Formula	Symmetry	Case	Functional	Remark	Result	experiment
TaWSe4	Pmmn	-	PBE+D3(BJ)	-	cell parameter a 3.351 Å; b 12.64 Å; c-axis length 5.806 Å; theoretical density 9.189 g/cm3; avg. NN distance rNN 2.550 Å; average spacing between adjacent layers 6.323 Å	W0.50Ta0.50Se2 (alloy, CdCl2 type, R-3m): density = 8.999 g/cm³ (powder, X-ray density)
InAlN2	P3m1	P substituting for N (next to 3 Al and 1 In), 1 in 18	PBE+D3	-	theoretical width of the largest electronic gap close to EF 0.987 eV; theoretical energy separation between the highest filled and lowest empty states 0.987 eV	Al0.5In0.5N (alloy, wurtzite, P63mc): optical gap = 2.56 eV (film, sputtered on sapphire, degenerate n-type 10^20-10^21 cm-3, Burstein-Moss shifted)
BN	P-6m2, No. 187	two-dimensional crystal, 2 layers	DFT-LDA	-	average electron effective mass 0.50 m0	-
MgCd2S3(100)	Pmn2_1, No. 31	6.1 Å film	r2SCAN meta-GGA	-	electron affinity χ 3.61 eV	-
SnS(010)	Pnma, No. 62	4.0 Å film	PET-OMat-S (machine-learned potential)	-	specific surface energy 0.21 J m-2	-
TiMoC2	R-3m, No. 166	point defect V_Mo^0, 28-atom cell	r2SCAN meta-GGA	-	mean outward relaxation of the nearest neighbours around the defect 0.021 Å; largest displacement magnitude among host-lattice atoms 0.084 Å	-
Zn5SeTe4	R3m	(11-20) surface, 6.4 Å film	DFT (PBEsol)	-	specific surface energy 0.35 J m-2	-
BAlAsBi(11-20)	R3m, No. 160	7.9 Å film	DFT-LDA	-	ionisation energy 4.88 eV	-
YScN2	P4/mmm, No. 123	-	DFT-LDA	doubtful: it includes the strain energy of another functional's geometry	formation energy -2.10 eV/atom	-
TiPtS3Te	-	sheet	r2SCAN meta-GGA	doubtful: it includes the strain energy of another functional's geometry	formation energy -0.81 eV/atom	-
WSSe	P-3m1, No. 164	two-dimensional crystal, 1 layer	DFT-LDA	-	theoretical E_gap 1.79 eV	WSSe (P3m1): optical gap = 1.9 eV (film, 1 layer, 0 K, photoluminescence)
Fe2PtPd(110)	Pmmm, No. 47	6.5 Å film	DFT (PBE)	-	WF 4.82 eV	-
zinc-blende AlP	-	-	DFT-LDA	-	mean atomic volume 20.2 Å³/atom	-
Cu3Au-type PtNi3(111)	-	6.3 Å film	DFT (PBE)	doubtful	D(E) averaged from about 0.2 eV below to about 0.2 eV above EF 1.820 states/eV per atom	-
SnSi3CGe3	Cm	-	DFT (PBEsol)	-	lowest ω_opt(Γ) (< 0 if imaginary) 72.18 cm⁻¹	-
Hf4C3N	Pm-3m, No. 221	-	DFT-LDA	-	D(E) averaged from about 0.4 eV below to about 0.4 eV above EF 0.194 states/eV per atom	-
HfNi2Si2(100)	I4/mmm, No. 139	7.4 Å film	WC	doubtful: it includes the strain energy of another functional's geometry	specific surface energy 2.48 J m-2	-
Sb2Te3	R-3m, No. 166	two-dimensional crystal, 2 layers	vdW-DF-cx	-	electron affinity χ 4.26 eV	-
MnAu2Al	Fm-3m	(110) surface, 9.0 Å film	PET-OMat-S (machine-learned potential)	-	specific surface energy 0.90 J m-2	-
HfZr2CN2(001)	Immm, No. 71	19.6 Å film	DFT (PBE)	-	avg. NN distance rNN 2.253 Å; film thickness (nucleus to nucleus) 17.76 Å; shortest nearest-neighbor distance 2.160 Å	-
CsCl-type CsH(110)	Pm-3m, No. 221	13.6 Å film	HSEsol	-	theoretical direct gap Eg,dir 3.410 eV	CsH (Fm-3m): band gap = 4.4 eV (at zero pressure)
double perovskite Sr2NiWO6(100)	I4/m, No. 87	8.4 Å film	DFT (PBE)	not the ground state	avg. NN distance rNN 1.992 Å; film thickness (nucleus to nucleus) 8.253 Å; shortest nearest-neighbor distance 1.778 Å	-
Tl3Br2I(11-20)	P-6m2, No. 187	6.8 Å film	HSE03	-	theoretical direct gap Eg,dir 2.730 eV	-
YSc5N6	P-3m1	neutral N vacancy (site 2 of 3), 36-atom cell, from the pure elements	DFT (PBE)	doubtful: it includes the strain energy of another functional's geometry	ΔEf 3.18 eV	-